DFT results

Compound	Symmetry	Case	Theory	Remark	Result	experiment
RbFe2In9	Cmmm	-	DFT (PBE)	-	lattice constant a 9.007 Å; lattice constant b 15.74 Å; lattice constant c 4.253 Å	-
BInNP	P3m1	under biaxial strain of -2.4% in the (0001) plane	DFT (PBEsol)	-	lattice constant a 3.259 Å; lattice constant c 5.719 Å; density 5.384 g/cm³; mean distance to the nearest neighbour 1.798 Å; shortest distance from B to its first shell of neighbours 1.531 Å; longest distance from B to its first shell of neighbours 1.531 Å	-
HfZr2CN2	Immm	-	DFT (PBE)	-	lattice constant a 3.264 Å; lattice constant b 4.609 Å; lattice constant c 9.816 Å; density 9.019 g/cm³; mean distance to the nearest neighbour 2.285 Å	-
ordered Sn0.2Ge0.4Si0.4	Cm	-	DFT (PBEsol)	-	lattice constant a 13.45 Å; lattice constant b 4.063 Å; lattice constant c 9.960 Å; density 4.480 g/cm³; mean distance to the nearest neighbour 2.434 Å; β of the conventional cell 119.3 °	-
ordered Si1.5Ge0.5C	Cm	at 9 GPa	DFT (PBEsol)	-	lattice constant a 16.71 Å; lattice constant b 2.845 Å; lattice constant c 6.593 Å; density 4.072 g/cm³; mean distance to the nearest neighbour 1.879 Å; shortest distance from Si to its first shell of neighbours 1.811 Å	-
ordered Sn0.125Si0.875	P-43m	-	DFT (PBE)	-	lattice constant a 5.613 Å; density 2.960 g/cm³; mean distance to the nearest neighbour 2.413 Å	-
C4Hf4OZr	R3m	+1.6% axial strain in the [1-100] direction	DFT (PBE)	-	lattice constant a 3.330 Å; lattice constant c 39.99 Å; density 11.38 g/cm³; mean distance to the nearest neighbour 2.283 Å; shortest distance from Hf to its first shell of neighbours 2.231 Å; longest distance from Hf to its first shell of neighbours 2.413 Å	-
GaIn4N6Sc	P3m1	under biaxial strain of +1.5% in the (0001) plane	DFT (LDA)	-	lattice constant a 3.505 Å; lattice constant c 16.29 Å; density 6.305 g/cm³; mean distance to the nearest neighbour 2.080 Å; shortest distance from In to its first shell of neighbours 2.132 Å; longest distance from In to its first shell of neighbours 2.177 Å	-
S4Se4Sn3Zr	P3m1	-	PBE+D3(BJ)	-	lattice constant a 3.736 Å; lattice constant c 23.63 Å; density 5.183 g/cm³; mean distance to the nearest neighbour 2.637 Å	-
Br6Cs2InSb	Fm-3m	under biaxial strain of -3% in the (111) plane	DFT (PBEsol)	-	lattice constant a 11.48 Å; density 4.327 g/cm³; mean distance to the nearest neighbour 3.029 Å; shortest distance from In to its first shell of neighbours 2.953 Å; longest distance from In to its first shell of neighbours 2.953 Å; strain normal to the (111) plane 5.201 %	-
AuCr2GaO4	C2/m	under biaxial strain of +1% in the (001) plane	DFT (PBEsol)	not the ground state	lattice constant a 12.75 Å; lattice constant b 2.957 Å; lattice constant c 4.976 Å; density 7.771 g/cm³; mean distance to the nearest neighbour 2.001 Å; shortest distance from O to its first shell of neighbours 1.947 Å	-
B1 MgS	-	at 2.5 GPa	DFT (PBE)	-	lattice constant a 5.169 Å; density 2.711 g/cm³; mean distance to the nearest neighbour 2.585 Å; shortest distance from Mg to its first shell of neighbours 2.585 Å; longest distance from Mg to its first shell of neighbours 2.585 Å; change in volume -3.091 %	MgS (NaCl, Fm-3m) at ambient pressure: a = 5.19 Å (298 K); MgS (cubic, Fm-3m) at ambient pressure: density = 2.68 g/cm³ (298 K)
GeSb2Se2Te2	-	sheet	DFT (PBEsol)	-	lattice constant a 4.061 Å; mean distance to the nearest neighbour 2.839 Å; height between the outermost atoms 10.73 Å	-
YCo3	R-3m	-	DFT (PBEsol)	-	lattice constant a 4.887 Å; lattice constant c 23.99 Å; density 8.006 g/cm³; mean distance to the nearest neighbour 2.504 Å; shortest distance from Y to its first shell of neighbours 2.821 Å; longest distance from Y to its first shell of neighbours 3.353 Å	a = 5.005, c = 24.27 Å (PuNi3 type)
Gd2LaNi13C2	P6/mmm	-	PBE+U	-	lattice constant a 5.034 Å; lattice constant c 10.71 Å	-
CoPt4Ni3Si8	Pm	+1.6% uniaxial strain along [001]	DFT (PBE)	-	lattice constant a 5.378 Å; lattice constant b 3.446 Å; lattice constant c 11.91 Å; density 9.326 g/cm³; mean distance to the nearest neighbour 2.351 Å; shortest distance from Ni to its first shell of neighbours 2.257 Å	-
As6B5In	Amm2	at 1.5 GPa	rev-vdW-DF2	-	lattice constant a 6.914 Å; lattice constant b 3.473 Å; lattice constant c 18.84 Å; density 4.539 g/cm³; mean distance to the nearest neighbour 2.000 Å; shortest distance from As to its first shell of neighbours 1.865 Å	-
AuCdIn8	C222	-	DFT (PBEsol)	-	lattice constant a 6.545 Å; lattice constant b 11.74 Å; lattice constant c 6.449 Å; density 8.227 g/cm³; mean distance to the nearest neighbour 2.840 Å	-
ordered Zr0.5Ti0.5Si	Pmn21	under biaxial strain of +2% in the (010) plane	DFT (PBE)	-	lattice constant a 3.804 Å; lattice constant b 6.660 Å; lattice constant c 5.288 Å; density 4.841 g/cm³; mean distance to the nearest neighbour 2.577 Å; shortest distance from Zr to its first shell of neighbours 2.742 Å	-
CrTa2TiW2	C2/m	-	DFT (PBEsol)	-	lattice constant a 8.702 Å; lattice constant b 5.193 Å; lattice constant c 5.067 Å; density 14.40 g/cm³; mean distance to the nearest neighbour 2.673 Å; β of the conventional cell 123.3 °	-
Co6Gd2MgNi3	R3m	-	PBE+U	-	lattice constant a 4.974 Å; lattice constant c 23.84 Å	-
zinc-blende AlP	F-43m	-	DFT (PBEsol)	-	lattice constant a 5.471 Å; density 2.351 g/cm³; mean distance to the nearest neighbour 2.369 Å; shortest distance from Al to its first shell of neighbours 2.369 Å; longest distance from Al to its first shell of neighbours 2.369 Å	a = 5.467 Å, density = 2.4 g/cm³ (cubic, 300 K)
ordered Zr0.5Ti0.5N	P-6m2	-	DFT (PBEsol)	-	lattice constant a 3.046 Å; lattice constant c 5.252 Å; density 6.574 g/cm³; mean distance to the nearest neighbour 2.175 Å	-
La2Mg17	P63/mmc	under biaxial strain of -3% in the (11-20) plane	DFT (PBE)	-	lattice constant a 10.17 Å; lattice constant c 9.850 Å; density 2.544 g/cm³; mean distance to the nearest neighbour 2.988 Å; shortest distance from La to its first shell of neighbours 3.440 Å; longest distance from La to its first shell of neighbours 3.988 Å	unstrained La2Mg17 (Ni17Th2 type, P63/mmc): a = 10.38 Å
CuCoPtNi	Pmmm	+1.5% biaxial strain in the (100) plane	DFT (LDA)	-	lattice constant a 3.496 Å; lattice constant b 3.646 Å; lattice constant c 3.669 Å; density 13.36 g/cm³; mean distance to the nearest neighbour 2.526 Å; shortest distance from Ni to its first shell of neighbours 2.526 Å	-
Au4BiIn	P-6m2	at 8 GPa	DFT (PBE)	-	lattice constant a 4.875 Å; lattice constant c 5.766 Å; density 15.55 g/cm³; mean distance to the nearest neighbour 2.815 Å; mean distance from the Au site to its first shell of neighbours 3.076 Å	-
C2HfSi	Cm	under biaxial strain of -2% in the (001) plane	DFT (LDA)	-	lattice constant a 26.31 Å; lattice constant b 3.137 Å; lattice constant c 5.605 Å; density 8.428 g/cm³; mean distance to the nearest neighbour 1.951 Å; shortest distance from Hf to its first shell of neighbours 2.070 Å	-
CrHf2N5Nb2	I4/mmm	-	DFT (PBEsol)	-	lattice constant a 3.107 Å; lattice constant c 21.84 Å; density 10.47 g/cm³; mean distance to the nearest neighbour 2.114 Å; shortest distance from N to its first shell of neighbours 2.041 Å; longest distance from N to its first shell of neighbours 2.317 Å	-
O3W	Cmcm	under biaxial strain of +0.8% in the (010) plane	DFT (PBE)	-	lattice constant a 5.557 Å; lattice constant b 5.494 Å; lattice constant c 7.598 Å; density 6.638 g/cm³; mean distance to the nearest neighbour 1.829 Å; shortest distance from O to its first shell of neighbours 1.798 Å	unstrained O3W (P21/c): density = 7.16 g/cm³ (crystalline, approximate)
ordered GaAs0.2Sb0.8	Imm2	-1.5% axial strain in the [100] direction	DFT (PBE)	-	lattice constant a 4.280 Å; lattice constant b 21.66 Å; lattice constant c 6.138 Å; density 5.313 g/cm³; mean distance to the nearest neighbour 2.607 Å; shortest distance from Sb to its first shell of neighbours 2.660 Å	-
In3GaSb4	Cm	-0.5% biaxial strain in the (001) plane	DFT (PBE)	-	lattice constant a 15.24 Å; lattice constant b 4.605 Å; lattice constant c 8.022 Å; density 5.396 g/cm³; mean distance to the nearest neighbour 2.779 Å; shortest distance from Sb to its first shell of neighbours 2.693 Å	-
CuAlCl4	P-42c	-	DFT (PBEsol)	-	lattice constant a 5.401 Å; lattice constant c 9.876 Å; density 2.679 g/cm³; mean distance to the nearest neighbour 2.181 Å; shortest distance from Cl to its first shell of neighbours 2.158 Å; longest distance from Cl to its first shell of neighbours 2.297 Å	a = 5.43, c = 10.096 Å (single crystal, single-crystal X-ray diffraction)